revTPSS gives 3C-BaRuO3 ([110]–[001] shear strain: +2.25%) a net spin moment of 0.43 μ_B/atom. Experiment gives unstrained BaRuO3 (3C cubic perovskite, Pm-3m) a saturation moment per atom of 0.16 μB.
PBE gives Al3PSb2 (P3m1) a formation energy per atom of -0.27 eV per atom.
PBE gives monoclinic HfZrTi2N2 (P2_1) ((010)-plane biaxial strain: -3.6%) a density of states within about 0.4 eV of the Fermi energy of 0.560 states/eV per atom, a strain energy per atom of 27.26 meV atom⁻¹ and a mean biaxial stress (tension positive) of -8.551 GPa.
PW91 gives double perovskite Ba2FeWO6 (Fm-3m) a density of states within about 0.2 eV of the Fermi energy of 0.224 states/eV per atom, an electron spin polarization in an energy window around E_F of -100 % and a largest single-site spin moment (m_max) of 3.611 μ_B. In experiments on Ba2FeWO6 (I4/m), the ordered moment is 3.49 μB (for Fe, 10 K, neutron powder diffraction).